DFT-PBE predicts that MgCd2SeTe2 (P3m1) has a Debye temperature ΘD from the average sound velocity of 173.5 K. GW (G0W0@PBEsol) predicts that SnO2 (P3221) has a theoretical lowest direct bandgap of 3.306 eV. As measured, SnO2 (P42/mnm) has a band gap of 3.6 eV (n-type). GW (G0W0@PBE) predicts that Al3GaP4 (Cm) has a theoretical bandgap of 2.43 eV. DFT-PBE predicts that CoPtNi2Si4 (P21/m) ((001)-plane biaxial strain: +0.8%) has a maximum first-shell Co–neighbour separation r_max of 2.821 Å and an out-of-plane strain normal to (001) of -0.704 %. DFT-PBE predicts that NaCrN2 (I-42d) ((001)-plane biaxial strain: -0.8%) has a DOS near EF (about ±0.2 eV) of 0.391 states/eV per atom, a spin polarization near the Fermi level of 50.12 %, a maximum local spin moment of 1.044 μB, a strain energy Es of 0.602 meV atom⁻¹ and a mean in-plane normal stress in the tension-positive convention of -0.753 GPa. DFT-PBE predicts that 3C-SiC (+1.5% [110] uniaxial strain, lateral dimensions fixed) has a theoretical bandgap of 1.28 eV. In experiments on unstrained SiC (β, sphalerite, F-43m), the band gap is 2.3 eV (298 K). DFT-PBEsol gives calcite-type ZnCO3 ((10-10)-plane biaxial strain: +1.5%) a volume of 9.5 Å³ per atom. As measured, unstrained ZnCO3 (R-3c) has a volume of 9.39 Å³/atom (diffraction). MACE-MPA-0 (machine-learned potential) predicts that BaSrZr2O6 (Amm2) (started as Amm2) has an E_form of -3.37 eV/atom. GLLB-SC predicts that ordered Ga0.75Al0.25P0.75As0.25 (Cm) ((010)-plane biaxial strain: +3%) has an electron effective mass of 0.22 mₑ. DFT-r2SCAN predicts that Na2CrSiO5 (Pmmn) has a maximum local spin moment of 2.010 μB. PET-OMat-S (machine-learned potential) predicts that Cd4Mg2S3Se3 (P3m1) (remark: without LO-TO splitting) has a highest optical phonon frequency at Γ of 345 cm-1. GLLB-SC gives ordered Ga0.75Al0.25P0.25As0.75 (Amm2) a reciprocal of the direction-averaged inverse hole effective mass of 0.168 mₑ. DFT-PBEsol gives niccolite (NiAs) ((0001)-plane biaxial strain: -3%) (remark: without LO-TO splitting) a highest optical phonon frequency at Γ of 261 cm-1. revPBE gives CaPbAl4Te8 (P422) (remark: doubtful: it includes the strain energy of another functional's geometry) an E_form of -0.65 eV/atom. DFT-PBE predicts that Ta3V3GaGe (R3) has a theoretical bandgap of 0.00 eV. DFT-PBE gives ZnGeO3 (C2/c) (+1.2% [001] uniaxial strain) a lattice parameter along the a axis of 10.27 Å, a cell length b of 9.538 Å, a c-axis lattice parameter of 5.556 Å, a D_calc of 4.883 g/cm^3, an average nearest-neighbor distance of 1.824 Å and a distance from oxygen to the closest atom in its first coordination shell of 1.773 Å.